Calculated properties

When trigonal ordered GaTe0.75Se0.25 (space group P3m1, No. 156) (at 3 GPa) is calculated with M08-HX, the calculated VBM–CBM gap is 2.89 eV.
When Rb2CaBr2I2 (space group I4/mmm) is calculated with HSE06, the calculated VBM–CBM gap is 4.87 eV.
We ran WC on cubic double perovskite Sr2MnWO6 and found that its calculated VBM–CBM gap is 0.00 eV.
When rhombohedral GaAl2B2N5 (space group R3m, No. 160) (-0.75% equibiaxial strain in (0001)) is calculated with HSE06, the calculated VBM–CBM gap is 3.67 eV.
When BeCd2Zn2Te5 (space group R3m) is calculated with HISS, the calculated VBM–CBM gap is 2.23 eV.
When SrMg2F6 (space group P-31m) is calculated with GW (G0W0 from HSE06), the calculated VBM–CBM gap is 11.93 eV.
We ran HSE06 on tetragonal diplatinum silicide (space group I4/mmm, No. 139) (-1% strain applied along the [001] axis) and found that its calculated VBM–CBM gap is 0.00 eV.
We ran rev-vdW-DF2 on NiAgIn4 (space group P4/mmm) and found that its calculated VBM–CBM gap is 0.00 eV.
We ran HSE06 on WCrMo (space group Fmm2) and found that its calculated VBM–CBM gap is 0.00 eV.
When AgCuZnSiSe4 (space group I-4) (+0.5% biaxial strain in the (100) plane) is calculated with HSE12, the calculated VBM–CBM gap is 1.80 eV.
When trigonal Sc5YO9 (space group P3m1, No. 156) is calculated with GW (G0W0 from PBEsol), the calculated VBM–CBM gap is 5.30 eV.
When tetragonal Al4CN2O (space group I-42m, No. 121) (at 6 GPa) is calculated with HSE06, the calculated VBM–CBM gap is 3.05 eV.
When hexagonal Ti3Co2Ga3 (space group P-62m, No. 189) is calculated with HSE06, the calculated VBM–CBM gap is 0.00 eV.
We ran rev-vdW-DF2 on monoclinic MgCu2In2S5 (space group Cm, No. 8) (remark: doubtful: the gap is so narrow that the bands may be crossed or inverted) and found that its calculated VBM–CBM gap is 0.11 eV.
In the lab, unstrained AlN (wurtzite, P63mc) shows a band gap of 6.02 eV (298 K). We ran HSE06 on rock salt aluminum nitride (uniaxial strain ∥ [111]: +1.6%, transverse dimensions constant) and found that its calculated VBM–CBM gap is 5.83 eV.
We ran HSE06 on tetragonal CuAgCoBr4 (space group I-4, No. 82) and found that its calculated VBM–CBM gap is 3.09 eV.
We ran evGW@r2SCAN on tetragonal Mg2GeSiAs4 (space group I-4, No. 82) and found that its calculated VBM–CBM gap is 1.99 eV.
When monoclinic InAl3N2P2 (space group Cm, No. 8) (with the lattice vectors of InAl3N2As2) is calculated with HSEsol (remark: doubtful), the calculated VBM–CBM gap is 0.31 eV.
Experiment gives unstrained GeO2 (hexagonal, quartz type, P3121) a band gap of 6.6 eV. We ran LDA on quartz-type germania (+0.8% strain applied along the [1-100] axis) and found that its calculated VBM–CBM gap is 3.42 eV.
We ran HSE06 on monoclinic indium tantalate (space group P2_1/c, No. 14) and found that its calculated VBM–CBM gap is 5.22 eV.
Measurements on NbB2 (P6/mmm) find a band gap of 0 eV (a metal, no gap). When hexagonal niobium diboride is calculated with OFR2, the calculated VBM–CBM gap is 0.00 eV.
When tetragonal Sn2CuIn (space group P4/mmm, No. 123) is calculated with HSE12s, the calculated VBM–CBM gap is 0.00 eV.
When triclinic Y2AlInBr8 (space group P-1, No. 2) (with the lattice vectors of Y2AlInI8) is calculated with GW (G0W0 from r2SCAN), the calculated VBM–CBM gap is 4.27 eV.
We ran PBEsol+D3 on triclinic Mg4Hg2Te3S3 (space group P1, No. 1) and found that its calculated VBM–CBM gap is 1.28 eV.
When MoCr5 (space group C2/m) is calculated with PBEsol, the calculated VBM–CBM gap is 0.00 eV.
We ran HSE06 on rhombohedral La3BiO6 (space group R-3, No. 148) and found that its calculated VBM–CBM gap is 3.87 eV.
When cubic Ba2ScRuO6 (space group Fm-3m, No. 225) is calculated with HSE06 (remark: not the ground state), the calculated VBM–CBM gap is 1.89 eV.
When cubic FrCdCl3 (space group Pm-3m, No. 221) (+1.5% [110]/[001] shear strain) is calculated with PBEsol, the calculated VBM–CBM gap is 1.64 eV.
When monoclinic K3Lu3Se2S4 (space group C2/m, No. 12) is calculated with r2SCAN, the calculated VBM–CBM gap is 2.67 eV.
We ran HISS on MgCdPt2In2 (space group P-4m2) and found that its calculated VBM–CBM gap is 0.00 eV.
When Sn2Ge3SiN8 (space group R3m) (+1.5% uniaxial strain along [0001]) is calculated with mBJ, the calculated VBM–CBM gap is 2.37 eV.
We ran HSE06 on cubic MgRh2Ga (space group Fm-3m, No. 225) (with the lattice vectors of MgRh2Si) and found that its calculated VBM–CBM gap is 0.00 eV.